Computed values

Crystal; Space group; System; Theory; Remark; Result; observed
C₁₀H₈I₂N₂Pt; C2/c; -; r²SCAN+rVV10; doubtful; electron effective mass m* 2.80 mₑ; -
intermetallic NbCrPt₆; P6̄m2; -; r2SCAN; -; "stiffness matrix element C33 379.8 GPa; stiffness matrix element C44 63.29 GPa; largest atomic spin magnetic moment 3.362 μ_B; ν (Hill average) 0.349; polycrystalline longitudinal sound velocity 4.518 km/s; polycrystalline transverse sound velocity 2.174 km/s"; -
Ca₂SiTe₄; Imma; Imma site ordering, fraction of unlike pairs = 46%; r²SCAN-L; doubtful: it includes the strain energy of another functional's geometry; energy relative to the ordered Cmmm structure 164.0 meV per atom; -
coronene (C₂₄H₁₂); -; under 6 GPa; PET-MAD-S 1.6+D3(BJ) (machine-learned potential); doubtful: it relaxed to a cell whose proportions differ from the given one's by over 8%; V/N 7.6 Å^3/atom; C24H12 (P21/c) at ambient pressure: volume 9.92 Å³/atom (diffraction)
alpha-MoB2; P6/mmm; +0.5% uniaxial strain along [1-100]; v2-sregTM; -; "average DOS within approximately ±0.2 eV of the Fermi level 0.498 states/eV per atom; avg. Fermi velocity vF 6.419 10⁵ m/s"; -
intermetallic Nb₃Cr; Immm; -; SevenNet-l3i5 (machine-learned potential); doubtful: it relaxed to a cell whose proportions differ from the given one's by over 8%; formation energy per atom 0.13 eV per atom; -
Hf₃ZrO₈ (hafnium zirconium oxide); Cmmm; -; PBEsol; -; formation energy per atom -3.49 eV per atom; -
ZnCd₃SeTe₃; P3m1; -; mBJ; -; "photon energy at which the absorption coefficient reaches 10 μm⁻¹ 3.016 eV; reflectance (589 nm) 21.78 %; refractive index at 589 nm 2.745; optical constant k at λ = 589 nm 0.108; refractive index at 193 nm 1.708; optical constant k at λ = 193 nm 2.091"; -
intermetallic La₄Os₄AlGa; C2; -; HSE06; -; V/N 22.5 Å^3/atom; -
intermetallic CdSnBi₂; Fm3̄m; under 3 GPa; r2SCAN; -; calculated band gap Eg 0.00 eV; -
Zr₄GaB (zirconium gallium boride); P4/mcc; -; LDA; -; average DOS within approximately ±0.4 eV of the Fermi level 1.033 states/eV per atom; -
Ba2SrY3Ag3In3; Imm2; -; r2SCAN; -; V/N 29.7 Å^3/atom; -